formula; space group; case; theory; calculated band gap Eg [eV]; experiment
YFBr₂; Immm, no. 71; two-dimensional (2D) nanosheet, 3 ML; HSEsol; 4.86; -
Ti₅O; C2/c, no. 15; -; HSE06 hybrid DFT; 0.00; -
InSb₂Se; R3m, no. 160; -; DFT-LDA; 0.00; -
Nb₅Fe(1 0 0) surface; Cmmm, no. 65; film thickness 4.5 Å; MS-B86bl; 0.00; -
CuBSSe(0 1 0) surface; Cc, no. 9; film thickness 7.2 Å; BEEF-vdW; 1.29; -
Co₄GaSe₈; F4̄3m, no. 216; -; HSE06 hybrid DFT; 0.00; -
GaBP₂; P3m1, no. 156; -; r2SCAN meta-GGA; 0.43; -
Ta₇V₆(101̄1) surface; R3̄m, no. 166; film thickness 4.3 Å; HSE06 hybrid DFT; 0.00; -
Mg₂LaSnGe(1 0 0) surface; I4mm, no. 107; film thickness 13.2 Å; DFT-LDA; 0.00; -
V2AuS4; Imm2; (110) surface, 9.2 Å film; GGA-PBEsol; 0.00; -
KZnP(112̄0) surface; P6̄m2, no. 187; film thickness 10.1 Å; r2SCAN meta-GGA; 1.40; -
Li4Be2SnGe; P-4m2; -; WC; 0.00; -
InGa₄AlSb₆(0 1 0) surface; Cm, no. 8; film thickness 19.6 Å; r²SCAN+D4; 0.91; -
LaGa₃Al(1 0 0) surface; I4mm, no. 107; film thickness 4.5 Å; DFT-LDA; 0.00; -
Cs4Pd2Te3Se; Pm; -; r²SCAN+D3(BJ); 1.24; -
CuInTeS; P1, no. 1; -; HSE06 hybrid DFT; 0.47; -
Nb₄V₂C₃; -; slab cut parallel to the (101̄0) plane, t_film ≈ 9 Å, surface ∥ parent {11-20}_hex; HSE06 hybrid DFT; 0.00; -
MnAuAg(1 0 0) surface; I4mm, no. 107; film thickness 5.0 Å; r2SCAN meta-GGA; 0.00; -
ZrCoGe(0 0 1) surface; Pnma, no. 62; film thickness 3.6 Å; HSE06 hybrid DFT; 0.00; -
HfPd₈Al₂(0 1 0) surface; Immm, no. 71; film thickness 10.3 Å; GGA-PBEsol; 0.00; -
Pd₂NiTe₂(0 1 0) surface; Ibam, no. 72; film thickness 16.9 Å; r²SCAN+rVV10; 0.00; -
ScFe₄Si₂; P4₂/mnm, no. 136; -; r2SCAN meta-GGA; 0.00; -
Sr₂CuGe₂O₇(1 0 0) surface; P4̄2₁m, no. 113; film thickness 12.4 Å; HSE06 hybrid DFT; 3.36; -
Ti₃Ir(0 1 0) surface; Immm, no. 71; film thickness 6.6 Å; r²SCAN+SOC; 0.00; bulk Ti3Ir (Pm-3n): band gap 0 eV (a metal, no gap)